As2Ba4BrCl in P2/m / HSE12s (remark: doubtful) / electron band mass: 0.46 m₀
CuInSeSnTe3 in P1 / PET-OMAD-S (machine-learned potential) / atomic volume: 30.0 Å³/atom
MoSi2-type Ti2Pd in I4/mmm, -4.5% biaxial strain in the (100) plane / PBEsol+DMFT / calculated energy gap: 0.00 eV
HfO2 in Pca21 / PET-OMAD-S+D3(BJ) (machine-learned potential) / mean κ_lat (T = 300 K): 11.89 W m⁻¹ K⁻¹ / isotropic average of the lattice thermal conductivity tensor at 300 K in the absence of isotopic disorder: 11.94 W m⁻¹ K⁻¹ [expt.: HfO2 (phase not stated): thermal conductivity 1.14 W/(m K) (298 to 698 K)]
La2SeF2Cl2 in R-3m, +1.2% uniaxial strain along [1-100] / LDA / calculated lowest direct bandgap: 2.473 eV
Co2Cu2NiPt in P4/mmm, +0.5% biaxial strain in the (001) plane / PBEsol+DMFT / maximum PM-phase persistent d-shell moment: 1.513 μ_B / largest instantaneous d-shell magnetic moment: 1.834 μ_B / mass enhancement m*/m: 5.215
ISSc in R-3m, on the lattice of YSI / DD-RSH-CAM / calculated lowest direct bandgap: 3.875 eV
BaBiBrMg in R-3m / PET-OMAD-S (machine-learned potential) / compression modulus: 29 GPa
B2Y3 in R-3m, on the lattice of Y3C2 / HSEsol / density of states N(E) averaged over approximately E_F ± 0.2 eV: 0.854 states/eV per atom
Cs2F6NaZn in Fm-3m / r2SCAN+SOC (remark: doubtful: the average over energy may be far from the value at the Fermi level itself, and can even change the other way) / density of states N(E) averaged over approximately E_F ± 0.2 eV: 0.919 states/eV per atom
Al2GaP3 in Imm2 / HSE06@PBE / calculated energy gap: 2.28 eV
Cd6MgS7 in R3m / r²SCAN / electron band mass: 0.18 m₀
Ir2Si3Ti3 in P-62m, on the lattice of Ti3Ir2Ge3 / GGA-PBEsol / mean NN distance: 2.529 Å / average distance from the Si site to its 10 nearest neighbors: 2.724 Å
BaN4SrTi2 in P4mm / r²SCAN / orientationally averaged effective hole mass (harmonic average): 0.941 m₀
In3GaSe3S in Cm, +1.5% uniaxial strain along [001], other dimensions held / SevenNet-0+D3(BJ) (machine-learned potential) (remark: without LO-TO splitting) / ω_max(Γ): 262 cm⁻¹
L12 GaPt3 / sX-LDA / calculated energy gap: 0.00 eV
GeNiZr in P4/nmm / GGA-PBEsol / atomic volume: 15.5 Å³/atom
Al2GaN3 in Immm / GW (G₀W₀@r2SCAN) / calculated lowest direct bandgap: 4.528 eV [expt.: Al2GaN3 (alloy, P63mc): band gap 4.87 eV (film, optical transmittance and reflectance)]
In3O8ScSr2 in Cm / GGA-PBEsol (remark: doubtful) / orientationally averaged effective hole mass (harmonic average): 4.929 m₀
Al2In3P3Sb2 in R3m / GGA-PBEsol / atomic volume: 26.8 Å³/atom
PdSn2 in Fm-3m / PET-OMAD-S (machine-learned potential) / atomic volume: 22.3 Å³/atom [expt.: PdSn2 (I41/acd): volume 21.37 Å³/atom (diffraction)]
chalcopyrite N2SiZn / r²SCAN / atomic volume: 10.2 Å³/atom
HgMgSe2 in Pmc2_1, +3.6% biaxial strain in the (001) plane / r²SCAN / E_strained − E_unstrained: 17.68 meV per atom / mean in-plane stress (negative in compression): 2.734 GPa
IrMn3 in Pm-3m / HSE / magnetic moment: 3.34 Bohr magnetons per atom
Ag3AlSn2Sr6 in C2, +2% uniaxial strain along [001] / GGA-PBEsol / atomic volume: 32.2 Å³/atom
BiO2Y2 in I4/mmm, -1.2% biaxial strain in the (100) plane / HSE / lowest Γ-point phonon frequency excluding acoustic modes (imaginary reported as negative): 61.76 cm⁻¹
Co3TaTi4 in P4/mmm, -0.8% uniaxial strain along [110] / r2SCAN+rVV10 / calculated energy gap: 0.00 eV
Si5Sn in Cmc2_1 / r²SCAN / ρ_calc: 3.025 g cm⁻³ / mean NN distance: 2.385 Å / a: 3.950 Å / cell parameter along the b axis: 11.05 Å / c-axis lattice parameter: 13.04 Å / average distance from the Sn site to its 4 nearest neighbors: 2.558 Å
SnPb4Se2Te3 in R3m / r²SCAN / atomic volume: 32.1 Å³/atom
H5KRb4 in R-3m, -3% biaxial strain in the (0001) plane, other dimensions held / GGA-PBEsol / E_strained − E_unstrained: 4.614 meV per atom / mean in-plane stress (negative in compression): -1.036 GPa
B2InSZr4 in P-6m2 / r2SCAN+D3(BJ)-ATM / ΔE_f: -0.99 eV atom⁻¹
Mg2PbSe4Zn in I-42m / mBEEF / atomic volume: 28.3 Å³/atom